{"compound": "GeSi5N8", "space_group": "I-4", "system": "neutral V_N (next to 1 Ge and 2 Si), 28-atom cell, from the pure elements", "method": "SevenNet-l3i5 (machine-learned potential)", "formation energy E_f [eV]": 3.5}
{"compound": "TaNiB2", "space_group": "Pnma", "method": "MACE-MPA-0 (machine-learned potential)", "average volume per atom [A^3/atom]": 9, "experiment": "volume 9.58 Å³/atom (diffraction)"}
{"compound": "Ba4Zn2BiSb3", "space_group": "Cm", "method": "DFT-PBE", "remark": "doubtful: the gap is so narrow that the bands may be inverted", "conduction-band effective mass [m_e]": 0.57}
{"compound": "Be3Cu", "space_group": "C2/m", "system": "neutral V_Be (site 1 of 3), 24-atom cell", "method": "DFT-PBEsol", "density of states N(E) averaged over approximately E_F ± 0.4 eV [states/eV per atom]": 0.165}
{"compound": "Ti2Sn", "space_group": "P63/mmc", "system": "(11-20) surface, 7.0 Å film", "method": "DFT-PBEsol", "density of states N(E) averaged over approximately E_F ± 0.2 eV [states/eV per atom]": 1.322}
{"compound": "BaGa5", "space_group": "P6/mmm", "method": "SevenNet-0 (machine-learned potential)", "bulk modulus B [GPa]": 39}
{"compound": "h-zirconium ruthenium phosphide", "space_group": "P-62m", "system": "(10-10) face, 5.6 Å film", "method": "DFT-PBEsol", "density of states N(E) averaged over approximately E_F ± 0.2 eV [states/eV per atom]": 0.827}
{"compound": "In4Ga2TeSe5", "space_group": "Cm", "system": "isolated sheet, 2 layers", "method": "r²SCAN+D3(BJ)", "ionization energy [eV]": 5.7}
{"compound": "GeAlAsSe", "space_group": "P4/mmm", "system": "(110) face, 8.2 Å film", "method": "rVV10", "density of states N(E) averaged over approximately E_F ± 0.2 eV [states/eV per atom]": 0.285}
{"compound": "W2Se3S", "space_group": "Cm", "system": "isolated sheet, 2 layers", "method": "PBE+D3(BJ)", "remark": "doubtful", "EA [eV]": 4.1}
{"compound": "Li4GeS3O", "space_group": "Cmc2_1", "method": "rSCAN", "conduction-band effective mass [m_e]": 0.79}
{"compound": "BaPbSr2Sn4O12", "space_group": "P4/mmm", "method": "DFT-PBE", "remark": "doubtful: it includes the strain energy of another functional's geometry", "formation energy from the elements [eV atom⁻¹]": -1.8}
{"compound": "HfTiSi2", "space_group": "Pmn21", "system": "(100) surface, 7.4 Å film", "method": "vdW-DF-cx", "density of states N(E) averaged over approximately E_F ± 0.2 eV [states/eV per atom]": 0.582}
{"compound": "MnFeNi2", "space_group": "I-4m2", "system": "(100) surface, 3.6 Å film", "method": "DFT (r2SCAN)", "remark": "doubtful: it includes the strain energy of another functional's geometry", "surface formation energy [J/m2]": 2.0}
{"compound": "L10 PdAu", "space_group": "P4/mmm", "method": "PBE+SOC", "average Fermi velocity [10⁵ m/s]": 5.169}
{"compound": "Ga4PN3", "space_group": "P-43m", "method": "PET-MAD-S 1.6 (machine-learned potential)", "energy of mixing ΔE_mix (reference states: GaP and GaN, both in space group F-43m) [meV per atom]": 210.2}
{"compound": "AlPO4 (aluminium phosphate)", "space_group": "I-4", "system": "neutral Al_P, under -1% of biaxial strain in the (001) plane, 30-atom cell, from the pure elements", "method": "DFT-PBEsol", "formation energy E_f [eV]": 4.9}
{"compound": "GeCrTe3", "system": "neutral Te_Cr in a sheet, 30-atom cell", "method": "DFT-PBEsol", "work function Φ [eV]": 4.5}
{"compound": "WMoSeSTe2", "system": "sheet", "method": "HSE06@PBE", "theoretical bandgap [eV]": 1.7}
{"compound": "CsCl-type LaZn", "system": "(110) face, 10.6 Å film", "method": "DFT-PBE", "work function Φ [eV]": 2.9}
{"compound": "In3GaN4", "space_group": "P6_3mc", "system": "neutral O_i, 32-atom cell", "method": "HSE06@PBE", "theoretical width of the largest electronic gap close to E_F [eV]": 1.396, "theoretical HOMO-LUMO gap [eV]": 1.396}
{"compound": "BiTaTe4", "space_group": "Pmn21", "system": "(100) surface, 7.8 Å film", "method": "PW91", "ionization energy [eV]": 4.6}
{"compound": "rock-salt AlAs", "space_group": "Fm-3m", "system": "(001) surface, 7.9 Å film", "method": "DFT-PBE", "work function Φ [eV]": 4.7}
{"compound": "TaNb2CN2", "space_group": "Immm", "system": "neutral Nb vacancy, 30-atom cell", "method": "DFT-PBE", "remark": "doubtful: the cells may differ in a second way, such as a distortion that only some of them made, so their differences needn't come from the stated change", "density of states N(E) averaged over approximately E_F ± 0.4 eV [states/eV per atom]": 0.374}
{"compound": "AlB2-type MnB2", "space_group": "P6/mmm", "system": "Ni substituting for Mn, 1 in 8", "method": "vdW-DF-cx", "remark": "doubtful: it includes the strain energy of another functional's geometry", "substitution energy [eV]": 1.6}
{"compound": "NiAs2 (nickel diarsenide)", "space_group": "P-1", "system": "neutral V_Ni, 30-atom cell", "method": "DFT-PBEsol", "average outward displacement of the defect's nearest neighbors [Å]": -0.114, "largest displacement magnitude among host-lattice atoms [Å]": 0.203}
{"compound": "BP (boron phosphide)", "system": "Si_B in a sheet, 1 in 16", "method": "optB86b-vdW", "highest spin moment of any atom [μB]": 0.142}
{"compound": "r-boron nitride", "space_group": "R3m", "system": "isolated sheet, 3 layers", "method": "TPSS", "conduction-band effective mass [m_e]": 0.49}
{"compound": "YP (yttrium monophosphide)", "space_group": "Fm-3m", "system": "(001) face, 14.0 Å film", "method": "DFT-PBEsol", "surface formation energy [J/m2]": 0.9}
{"compound": "t-zirconium dioxide", "method": "DFT-PBEsol", "ε(0)": 50, "experiment": "static permittivity 26 (tetragonal, ceramic, 298 K, at 100 kHz)"}
{"compound": "BaZnF4 (barium zinc fluoride)", "space_group": "Cmc2_1", "method": "PBE0@PBE", "theoretical bandgap [eV]": 8.0}
{"compound": "IrPtGeSi", "space_group": "Pmc21", "system": "(010) surface, 12.2 Å film", "method": "PET-OMAD-S (machine-learned potential)", "surface formation energy [J/m2]": 2.1}